Q: What does LDA give for Ca4Mg3 [R-3]?
A: The electronic density of states near the Fermi level (within about 0.4 eV) is 0.928 states/eV per atom.

Task: estimate the r2SCAN result for the (001) surface of RbTiSe2 [C2/c] (5.5 Å film).
Answer: CBM depth below vacuum 3.90 eV

Task: estimate the PBEsol result for Sr3Pt4Ge2 [C2/m].
Answer: Debye temperature (elastic) 174.0 K

Task: estimate the HSE06 result for a neutral Ag vacancy (4-fold site) in BaAg2Al2 [P4/nmm] (30-atom cell).
Answer: electronic density of states near the Fermi level (within about 0.4 eV) 0.463 states/eV per atom

Task: estimate the r2SCAN result for the (001) surface of AuZn [P213] (5.0 Å film).
Answer: E_surf 0.75 J/m2

Q: What does EAM (force field) give for the Zr₂TiAl₃(101̄0) surface [P6₃/mmc] (9.3 Å thick)?
A: The E_surf is 1.17 J/m2.

Task: estimate the PBEsol result for Y substituting for Sc in Sc3Pt3CuGe2 [P31m] (1 in 9).
Answer: electronic density of states near the Fermi level (within about 0.4 eV) 0.522 states/eV per atom

Q: What does LDA+SOC give for an isolated sheet of CdI2-type hafnium diselenide (thickness 1 layer)?
A: The CBM depth below vacuum is 5.23 eV.

Q: What does r2SCAN give for a neutral N vacancy (site 3 of 3) in Ta3V2N5 [P-6m2] (40-atom cell)?
A: The electronic density of states near the Fermi level (within about 0.4 eV) is 0.177 states/eV per atom.

Task: estimate the r2SCAN result for the Ta₂IrAl₃(101̄0) surface [P6₃/mmc] (8.9 Å thick).
Answer: average nearest-neighbour interatomic distance 2.595 Å, extent of the slab's atomic coordinates along the surface normal 7.651 Å and minimum interatomic distance 2.435 Å

Task: estimate the BLYP result for MoWIn₂O₈ [P1̄].
Answer: electronic density of states near the Fermi level (within about 0.4 eV) 0.274 states/eV per atom, degree of spin polarisation around EF 35.74 % and largest atomic spin magnetic moment 1.165 μ_B

Q: What does HSE06+D3(BJ) give for an isolated sheet of Mo₃Re₂S₁₀ [Cm] (2-layer stack) (remark: doubtful)?
A: The valence band maximum below the vacuum level is 4.75 eV.

Task: estimate the PET-MAD-S 1.6 (machine-learned potential) result for Ba5P3 [P63/mcm].
Answer: E_form -1.17 eV per atom

Q: What does HSE06 give for the MnBiO₄(010) surface [Cmmm] (13.5 Å thick) (remark: doubtful: it includes the strain energy of another functional's geometry)?
A: The E_surf is 0.75 J/m2.

Task: estimate the PBEsol result for a thin film exposing the (110) face of V₂Ga (≈11 Å thick, Ga → Al substitution at the outermost Ga sites).
Answer: average nearest-neighbour interatomic distance 2.506 Å, thickness t measured between outermost atomic centres 9.271 Å and first-neighbor distance from a substitutional site to the film's host atoms 2.663 Å

Q: What does SevenNet-0 (machine-learned potential) give for a neutral vacant germanium site in La₂AlGe₂ [P4/mbm] (30-atom supercell, referenced to the pure elements)?
A: The formation energy is 1.50 eV.

Task: estimate the rSCAN result for SrPbSn2O6 [I-42m].
Answer: E_form -2.11 eV per atom

Task: estimate the HISS result for a hafnium-for-ruthenium substitution in B2 VRu (Hf doping level: 12.5%).
Answer: electronic density of states near the Fermi level (within about 0.4 eV) 0.802 states/eV per atom

Q: What does PBEsol+D3(BJ) give for ordered Cd₀.₈Hg₀.₂O [I4/m]?
A: The electronic density of states near the Fermi level (within about 0.2 eV) is 0.179 states/eV per atom.

Q: What does r2SCAN give for Ca₂ScAg₃ [P4/mmm]?
A: The electronic density of states near the Fermi level (within about 0.4 eV) is 0.692 states/eV per atom.

Task: estimate the r2SCAN result for a neutral vacant fluorine site in Mg₂PbF₆ [P3̄1m] (27-atom supercell, referenced to the pure elements).
Answer: formation energy 6.24 eV

Q: What does HSE06 give for SnAu [Pm3̄m] (remark: doubtful: it includes the strain energy of another functional's geometry)?
A: The E_form is 0.05 eV per atom.
Experimentally, SnAu (P63/mmc) has a formation enthalpy of -30.8 kJ/mol (solution calorimetry).

Q: What does LDA give for the (100) surface of silicon (Si) [C2/m] (d_slab = 12.0 Å, hydrogen termination)?
A: The valence band maximum below the vacuum level is 4.76 eV.

Task: estimate the PBEsol result for a neutral vacant rhodium site in RhPtAl₂ [Cmmm] (32-atom supercell, referenced to the pure elements).
Answer: formation energy 2.29 eV